{"compound": "SiSSe", "space_group": "P3m1", "method": "r2SCAN+rVV10", "effective mass of electrons [m0]": 0.34}
{"compound": "LaFeB2", "space_group": "P4_1", "method": "DFT (PBE)", "net magnetization [μB/atom]": 0.26}
{"compound": "Zr2MoN3", "space_group": "P-3m1", "system": "+1% (0001) biaxial strain", "method": "DFT (PBEsol)", "cell length a [Å]": 3.213, "c [Å]": 7.516, "density ρ [g cm⁻³]": 7.920, "average nearest-neighbor distance ⟨dNN⟩ [Å]": 2.224, "distance from molybdenum to the closest atom in its first coordination shell [Å]": 2.197, "longest Mo–X distance (X = first-shell neighbor) [Å]": 2.197}
{"compound": "Cd2HgTe3", "space_group": "C222", "system": "+3% (001) biaxial strain", "method": "PET-OMAD-S (machine-learned potential)", "strain energy [meV/atom]": 6.367, "half-trace of the in-plane stress tensor (compression negative) [GPa]": 0.980}
{"compound": "Ga2AlSb3", "space_group": "Pm", "system": "-1% uniaxial strain along [001]", "method": "DFT (r2SCAN)", "cell length a [Å]": 7.543, "lattice parameter b [Å]": 4.362, "c [Å]": 10.54, "density ρ [g cm⁻³]": 5.090, "average nearest-neighbor distance ⟨dNN⟩ [Å]": 2.649, "distance from antimony to the closest atom in its first coordination shell [Å]": 2.641}
{"compound": "TaHf2NbGe4", "space_group": "Pmmm", "system": "-1.2% (001) biaxial strain", "method": "DFT (PBEsol)", "V/N [Å³/atom]": 17.1}
{"compound": "Ta3Mn2FeC", "space_group": "Fd-3m", "method": "DFT (PBE)", "cell length a [Å]": 11.42}
{"compound": "Al3PAs2", "space_group": "Imm2", "method": "DFT (PBEsol)", "formation energy [eV/atom]": -0.48}
{"compound": "Ge2VSbSe5", "space_group": "P3m1", "method": "rVV10", "formation energy [eV/atom]": -0.31}
{"compound": "gallium selenide (GaSe)", "system": "sheet, at the lattice parameters of GaTe", "method": "DFT (LDA)", "calculated band gap [eV]": 1.04}
{"compound": "ZrCrN2", "space_group": "P4/mmm", "method": "DFT (LDA)", "formation energy [eV/atom]": -1.30}
{"compound": "PdAuSn8", "space_group": "C222", "system": "[010] axis strained uniaxially by +1.6%", "method": "DFT (PBEsol)", "uniaxial stress (+ tensile, − compressive) [GPa]": 0.540}
{"compound": "ordered Hf0.25Ti0.75O2", "space_group": "Pm", "system": "+1% (001) biaxial strain", "method": "GFN1-xTB (tight binding)", "remark": "doubtful: it relaxed to a cell whose proportions differ from the given one's by over 8%", "hole eff. mass (directional harmonic avg.) [m0]": 1.569, "strain energy [meV/atom]": 0.495, "half-trace of the in-plane stress tensor (compression negative) [GPa]": 0.512}
{"compound": "theta-aluminum oxide", "space_group": "C2/m", "method": "DFT (PBEsol)", "V/N [Å³/atom]": 9.4, "experiment": "volume 9.37 Å³/atom (diffraction)"}
{"compound": "β-BiI", "space_group": "C2/m", "system": "+2% uniaxial strain along [100]", "method": "PBE+D3(BJ)", "longest Bi–X distance (X = first-shell neighbor) [Å]": 3.128, "average Poisson strain [%]": -0.627}
{"compound": "Li2PbHfSe4", "space_group": "Pmm2", "system": "at 2 GPa", "method": "GW (G0W0@PBE)", "calculated smallest valence-to-conduction band gap at the same k-point [eV]": 1.152}